Simulation summary

With PBEsol, we obtain for HfZrO4 [I41/a] an energy relative to the Pc phase of 17.38 meV/atom.
Calculations on Al3ScO6 [R-3, #148] with r2SCAN yield a Voigt–Reuss–Hill shear modulus of 123.5 GPa, a Young's modulus (Voigt–Reuss–Hill average) of 306.5 GPa, a c11 of 447.5 GPa, a c12 of 134.4 GPa and a c13 of 75.44 GPa.
With SevenNet-0 (machine-learned potential), we obtain for PbMgLi2 [P6_3/mmc, #194] (+2.4% isotropic strain within the (10-10) plane) an atomic volume of 23.2 Å^3/atom. Measurements on unstrained PbMgLi2 (Fm-3m) find a volume of 19.49 Å³/atom (diffraction).
Calculations on Zr2SrBaO6 [Pmm2, #25] (+0.75% isotropic strain within the (001) plane) with r2SCAN yield a cell parameter a of 4.207 Å, a cell length b of 8.412 Å, a cell length c of 4.162 Å, a density of 5.675 g/cm³, an average distance from each atom to its closest neighbor of 2.250 Å and a shortest O–neighbor distance in the first coordination shell of 2.070 Å.
Calculations on defect stannite ZnGa2Se4 [I-42m] with PET-OMAD-S (machine-learned potential) yield an atomic volume of 23.4 Å^3/atom.
Calculations on TiZrPb2O6 [R3m, #160] with WC yield an average electron effective mass of 0.96 m_e.
With LDA, we obtain for Ca2H3NO6 [P-62m, #189] a theoretical minimum direct energy gap of 3.362 eV.
Calculations on ZnMg3S4 [P4/mmm, #123] with LDA (remark: without LO-TO splitting) yield a top zone-centre optical mode of 330 cm^-1.
With PBEsol, we obtain for CoLa2O4 [Cmmm, #65] (remark: not the ground state) a formation enthalpy of -2.72 eV per atom.
Calculations on HfZrTaO6 [P3m1] (+3.38% shear strain between [11-20] and [0001]) with PBE yield an electronic DOS in a window of about ±0.2 eV centered on the Fermi energy of 0.664 states/eV per atom, a strain energy of 4.281 meV/atom and a τ of 3.979 GPa.
With LDA, we obtain for MgAu4S6 [R-3m] a formation enthalpy of -0.20 eV per atom.
Calculations on BiAsCr2O6 [R3] with PET-OMat-S (machine-learned potential) yield a frequency of the lowest Γ-point optical mode (negative values denote imaginary frequencies) of 80.89 cm^-1.
With PBE, we obtain for Ti6GaPb [P-6m2] (at 8 GPa) (remark: doubtful) an electronic DOS in a window of about ±0.2 eV centered on the Fermi energy of 0.790 states/eV per atom.
With LDA, we obtain for Ni5PdFeMn [P4/mmm, #123] (ε_biax = -2.25% in the (001) plane, all other strains zero) a magnetization M of 1.11 Bohr magnetons per atom.
Calculations on In3GaN4 [P-43m] with PET-OMat-S (machine-learned potential) yield a Voigt–Reuss–Hill shear modulus of 65.78 GPa, a Young's modulus (Voigt–Reuss–Hill average) of 168.6 GPa, a c11 of 181.1 GPa, a c12 of 101.9 GPa, a c44 of 92.42 GPa and a νH of 0.281.
With MACE-MPA-0 (machine-learned potential), we obtain for FeTiSc2O6 [Amm2, #38] (remark: without LO-TO splitting) a top zone-centre optical mode of 735 cm^-1.